Within PBEsol, LiZnPS4 in I-4 is found to have a lattice parameter along the a axis of 5.720 Å, a unit cell dimension c of 8.881 Å, a crystal density of 2.647 g/cc, a mean nearest-neighbor separation of 2.143 Å and a min. internuclear distance of 2.054 Å. In experiments on it, a = 5.738, c = 8.914 Å (diffraction).
A (100) film of HfO2 (about 12 Å thick, with S for the outermost O) was studied in HSE06@PBE, where its computed E_g (direct) equals 2.730 eV.
Within revPBE+D3(BJ), a (100)-oriented surface of InGaAlN₃ in P2₁ (14.7 Å thin film) is found to have an E_vac − E_CBM of 3.63 eV.
delafossite PdCoO2 in R-3m was studied in PW91 (remark: doubtful: it includes the strain energy of another functional's geometry), where its formation enthalpy equals -0.90 eV atom⁻¹.
Within HSEsol, a sheet of W₃Se₅S (remark: doubtful) is found to have an E_vac − E_CBM of 3.31 eV.
A (110)-oriented surface of CaF2-type NiSi₂ (5.8 Å thin film) was studied in PBE, where its specific surface energy equals 1.26 J/m2.
Within PBEsol, the (100) surface of IrO2 in P42/mnm (4.5 Å film) is found to have a D(E) averaged from about 0.2 eV below to about 0.2 eV above E_F of 0.958 states/eV per atom.
RuIrNiCu in Pmm2 was studied in PW91, where its D(E) averaged from about 0.2 eV below to about 0.2 eV above E_F equals 1.012 states/eV per atom and its mean Fermi speed equals 3.013 10⁵ m/s.
Within PBE, chalcopyrite CdGeAs₂ is found to have a formation enthalpy of -0.09 eV atom⁻¹. Experiment gives CdGeAs2 (I-42d) a formation enthalpy of -64.8 kJ/mol.
A neutral Y-site vacancy (V_{Y}) in LaYO₃ in P3m1 (30-atom supercell, referenced to the pure elements) was studied in PBE (remark: doubtful: it includes the strain energy of another functional's geometry), where its ΔE_f equals 13.12 eV.
Within PBE, Sc₅InN₆ in Cmmm is found to have a computed largest eigenvalue gap in the neighborhood of the Fermi level of 0.383 eV and a computed E_LUMO − E_HOMO of 0.383 eV.
Zn2SSe in R3m was studied in HSE06, where its computed E_g (direct) equals 2.710 eV.
Within LDA, a (10-10) film of NbN (thickness ≈ 8 Å) is found to have a D(E) averaged from about 0.2 eV below to about 0.2 eV above E_F of 0.491 states/eV per atom.
A (110)-oriented surface of AlSb (17.4 Å thin film) was studied in r2SCAN+rVV10, where its E_vac − E_CBM equals 4.24 eV. As measured, it has an electron affinity of 3.65 eV (single crystal, (110) face, photoelectric threshold minus gap).
A Ba-on-Cs substitution (Ba_{Cs}) in vacancy-ordered double perovskite Cs₂ZrI₆ (Ba doping level: 25%) was studied in PBEsol, where its change in cell volume per atom equals -0.933 %.
Within PBEsol, the (110) surface of TaReS2Te2 in Imm2 (5.1 Å film) is found to have a D(E) averaged from about 0.2 eV below to about 0.2 eV above E_F of 0.779 states/eV per atom.
Within LDA, a (112̄0)-oriented surface of MoN in P6₃/mmc (4.2 Å thin film) is found to have a specific surface energy of 2.90 J/m2.
Within MACE-MPA-0 (machine-learned potential), AlGa₂BNP₃ in Pm is found to have a formation enthalpy of -0.33 eV atom⁻¹.
A (112̄0)-oriented surface of WTiC₂ in R3̄m (6.1 Å thin film) was studied in PBEsol, where its D(E) averaged from about 0.2 eV below to about 0.2 eV above E_F equals 0.438 states/eV per atom.
Within LDA, a sheet of orthorhombic GeS in Pnma (layer count 2) is found to have a directionally averaged hole effective mass (harmonic mean) of 0.307 m₀.
Within PBEsol, a (112̄0)-oriented surface of CSi₃ in P3m1 (5.1 Å thin film) is found to have a D(E) averaged from about 0.2 eV below to about 0.2 eV above E_F of 0.113 states/eV per atom.
Within PBEsol, a N-on-O substitution (N_{O}) (site 2 of 2) in Mg₂SiO₄ in P3̄m1 (N doping level: 6.25%) is found to have a net magnetic moment of the simulation cell (spin only) of 1 Bohr magnetons and a largest local magnetic moment (spin contribution) of 0.491 Bohr magnetons.
Within PBE, a neutral Fe vacancy (V_{Fe}) in Fe in I4/mmm (32-atom supercell, referenced to the pure elements) is found to have a ΔE_f of 2.06 eV. Measurements on Fe (α, Im-3m) find a vacancy formation energy of 1.6 eV (paramagnetic).
Neutral interstitial Li (Liᵢ) in InGa₃Al₂N₆ in P3m1 (36-atom supercell) was studied in PBE, where its computed largest eigenvalue gap in the neighborhood of the Fermi level equals 1.058 eV and its computed E_LUMO − E_HOMO equals 0.000 eV.
Within PBE, a (112̄0)-oriented surface of TaWN₂ in P3m1 (9.1 Å thin film) (remark: doubtful: it includes the strain energy of another functional's geometry) is found to have a specific surface energy of 1.06 J/m2.
A Si-on-Ga substitution (Si_{Ga}) (site 2 of 2) in Ga₂AlN₃ in R3 (site fraction 1/16) was studied in PBE, where its energy of substitution equals 0.55 eV.
Within r2SCAN, a (100)-oriented surface of ThBi₂ in P4/nmm (4.5 Å thin film) is found to have an E_vac − E_F of 4.79 eV.
A (112̄0)-oriented surface of wurtzite MgO in P6₃mc (9.9 Å thin film) was studied in r2SCAN+D4, where its E_vac − E_CBM equals 2.06 eV. In experiments on MgO (Fm-3m), the electron affinity is 0.85 eV.
Within MEAM (force field), a (0001)-oriented surface of hexagonal close-packed Y (8.4 Å thin film) is found to have a specific surface energy of 1.66 J/m2.
Within LDA, MnBi₂Te₄ in R3̄m is found to have a largest local magnetic moment (spin contribution) of 4.209 Bohr magnetons. In the lab, it shows an ordered moment of 4.04 μB (for Mn, 10 K, neutron powder diffraction).
Fe₂Ni₃ in R3̄m was studied in PBE, where its D(E) averaged from about 0.4 eV below to about 0.4 eV above E_F equals 1.230 states/eV per atom, its spin polarization P close to the Fermi level equals -49.07 % and its largest local magnetic moment (spin contribution) equals 2.539 Bohr magnetons.
Within PBE, a (110)-oriented surface of SiTe₂ in I4̄2d (15.5 Å thin film) (remark: doubtful: it includes the strain energy of another functional's geometry) is found to have a specific surface energy of 0.37 J/m2.